* RbKMgSnTe₄ (P4₂22): MACE-MPA-0 (machine-learned potential) K_0 18 GPa
* Cd₅CrNi₂O₈ (P4/mmm): SevenNet-0 (machine-learned potential) average volume per atom 12.4 Å³ per atom
* La₃LuNi₄Sn₂ (Amm2): SOGGA electronic DOS in a window of about ±0.2 eV centered on the Fermi energy 0.699 states/eV per atom
* ordered Mg₀.₂Hg₀.₈S (P3m1), -3% uniaxial strain along [1-100], other dimensions held: HSE06 calculated direct gap E_g,dir 0.722 eV
* WCo4Al5 (P4/mmm): PET-OMat-S (machine-learned potential) K_0 182 GPa
* Sr₂Ga₂Bi (Cmmm), +3% biaxial strain in the (001) plane, other dimensions held: MACE-MPA-0 (machine-learned potential) strain energy per atom 11.86 meV/atom, direction-averaged in-plane stress σ_ip (positive for tension) 1.915 GPa
* TiWNiAl₅ (P2): r2SCAN enthalpy of formation -0.29 eV/atom
* TiRu₂MoN₄ (P3̄m1), at 3 GPa: BLYP electronic DOS in a window of about ±0.2 eV centered on the Fermi energy 0.823 states/eV per atom
* Ru₂Rh₄CoCu (C222): HSE06 total magnetic moment per atom 0.77 μB/atom
* ScCr₄C₄ (I4/m), at 4 GPa: LDA electronic DOS in a window of about ±0.2 eV centered on the Fermi energy 0.781 states/eV per atom
* HgTe (P4₂/mnm): PBEsol average volume per atom 36.6 Å³ per atom; vs observed: HgTe (F-43m): volume 33.70 Å³/atom (diffraction)
* Pt₃SSe₅ (P31m), +1.5% uniaxial strain along [11-20]: rev-vdW-DF2 strain energy per atom 1.612 meV/atom, uniaxial normal stress (compression negative) 1.667 GPa
* SrAg2GeS2Se2 (P1), -2% biaxial strain in the (010) plane: r2SCAN calculated E_g 0.64 eV
* ordered NbPdGe₀.₅Si₀.₅ (Pmc2₁): r2SCAN enthalpy of formation -0.62 eV/atom
* MgZn₆S₆Se (R3m), at 1.5 GPa: HSE06 average volume per atom 20.4 Å³ per atom
* Sr3WS6 (C2/m): vdW-DF3-opt2 calculated direct gap E_g,dir 0.371 eV